Simulation summary

Calculations on MoNi5 (space group Cmmm, No. 65) (at a pressure of 2 GPa) with EAM (force field) (remark: without LO-TO splitting) yield a maximum zone-center phonon frequency (no LO-TO splitting) of 317 cm⁻¹.

Calculations on Co6GeSi2Zn3 (space group Cmmm, No. 65) (+2% (001) biaxial strain) with HSE yield a wavenumber of the lowest-lying optical phonon at the Brillouin zone centre (negative if imaginary) of 131.5 cm⁻¹.

With r2SCAN+SOC, we obtain for Al2MoPt (space group P4/mmm, No. 123) a D(E) averaged from about 0.2 eV below to about 0.2 eV above E_F of 0.683 states/eV per atom.

With MACE-MPA-0 (machine-learned potential), we obtain for Be2P4SiSn (space group I-4, No. 82) (+2% (001) biaxial strain) a volume of 18.7 Å³ per atom.

Calculations on WReS3Se (space group P3m1) with rVV10 yield a volume of 19.0 Å³ per atom.

With GGA-PBEsol, we obtain for Bi3Rb3SSe3Te2 (space group Cm, No. 8) a Debye characteristic temperature from elastic data of 177.6 K.

Calculations on AlBr5ClRb (space group P1, No. 1) with DD-r2SCANH yield a computed bandgap of 5.16 eV.

Calculations on Al2Ca3Te6 (space group R3, No. 146) ((0001) plane strained biaxially by -3%, remaining dimensions unchanged) with r²SCAN yield a wavenumber of the lowest-lying optical phonon at the Brillouin zone centre (negative if imaginary) of -29.68 cm⁻¹, a one-third of the trace of the high-frequency dielectric tensor of 6.047 and a long-wavelength index of refraction (isotropic average) of 2.459.

Calculations on Cr2MoN4V (space group P3m1, No. 156) with r²SCAN (remark: without LO-TO splitting) yield a maximum zone-center phonon frequency (no LO-TO splitting) of 634 cm⁻¹.

With HSE, we obtain for HfO2 (space group Pca21) a computed bandgap of 6.06 eV. As measured, HfO2 (phase not stated) has a band gap of 5.6 eV.

Calculations on CaCl2Cs2I2 (space group I4/mmm, No. 139) with LDA yield a directionally averaged hole effective mass (harmonic mean) of 1.228 m0 and a maximum phonon frequency at Γ (simulation cell) of 275.0 cm⁻¹.

With GGA-PBEsol, we obtain for wurtzite ZnS (space group P63mc) a volume of 19.2 Å³ per atom. Experimentally, it has a volume of 19.81 Å³/atom (diffraction).

With HSE, we obtain for BiBr6CsLi2 (space group R-3, No. 148) (+0.5% (10-10) biaxial strain) a computed minimum direct energy gap of 4.309 eV.

With evGW@r2SCAN, we obtain for AuInTi (space group F-43m, No. 216) a computed bandgap of 0.54 eV.

With optB88-vdW, we obtain for Ca2CuO3 (space group Immm, No. 71) (uniaxially strained by -1% along [100]) a D(E) averaged from about 0.2 eV below to about 0.2 eV above E_F of 0.120 states/eV per atom.

With PET-MAD-S 1.6 (machine-learned potential), we obtain for HgSSeZn (space group R3m, No. 160) an incompressibility of 57 GPa.

With LDA, we obtain for rock-salt SnSe (space group Fm-3m) (remark: without LO-TO splitting) a maximum zone-center phonon frequency (no LO-TO splitting) of 45 cm⁻¹.

Calculations on InPtSc (space group P-62m, No. 189) with r²SCAN yield a ΔE_f of -1.04 eV/atom.

Calculations on LiBiSSe (space group R3m) with r²SCAN yield a computed minimum direct energy gap of 1.597 eV.

Calculations on Xe (space group Pm-3n) with vdW-DF2 (remark: without LO-TO splitting) yield a maximum zone-center phonon frequency (no LO-TO splitting) of 68 cm⁻¹.

With HSE, we obtain for InSY2 (space group R-3m, No. 166) a computed bandgap of 0.00 eV.

With HSE, we obtain for F6FeMg (space group R-3, No. 148) (+2.4% (0001) biaxial strain) a largest local magnetic moment (spin contribution) of 3.578 μ_B.

With HSE, we obtain for Be2Bi3SbSi2 (space group C2, No. 5) a directionally averaged hole effective mass (harmonic mean) of 0.134 m0 and an E_mix (ref. BeSiSb2 and BeSiBi2, both I-42d) of 1.072 meV per atom.

Calculations on Ga4In2PSb5 (space group P3m1, No. 156) with HSE (remark: doubtful: the gap is so narrow that the bands may be inverted) yield a directionally averaged hole effective mass (harmonic mean) of 0.106 m0.

Calculations on HfTiSe2Te2 (space group P-3m1) with BEEF-vdW yield a wavenumber of the lowest-lying optical phonon at the Brillouin zone centre (negative if imaginary) of 19.20 cm⁻¹.

Calculations on AgORb5STe (space group P4mm, No. 99) with GGA-PBEsol (remark: doubtful) yield a directionally averaged hole effective mass (harmonic mean) of 2.516 m0.

With LDA, we obtain for ordered In0.5Al0.5Cl3 (space group C2, No. 5) (-0.5% (001) biaxial strain) a computed bandgap of 3.61 eV.

Calculations on Rb4ClBr3 (space group Pm-3m) (+2.4% uniaxial strain along [110]) with rSCAN yield a computed minimum direct energy gap of 4.840 eV.

Calculations on MoO6Y3 (space group R-3, No. 148) with HSE yield a largest local magnetic moment (spin contribution) of 2.010 μ_B.

With GGA-PBEsol, we obtain for rhombohedral BaBiO3 (space group R-3, No. 148) (remark: without LO-TO splitting) a maximum zone-center phonon frequency (no LO-TO splitting) of 480 cm⁻¹. As measured, BaBiO3 (monoclinic distorted perovskite, C2/m) has a highest zone-centre phonon of 570 cm⁻¹ (Raman scattering).

Calculations on CaNPt (space group P42/mmc, No. 131) with SevenNet-l3i5 (machine-learned potential) (remark: without LO-TO splitting) yield a maximum zone-center phonon frequency (no LO-TO splitting) of 831 cm⁻¹.

With LDA, we obtain for Cu3Ti4W (space group P4/mmm, No. 123) (remark: doubtful: it includes the strain energy of another functional's geometry) a ΔE_f of -0.05 eV/atom.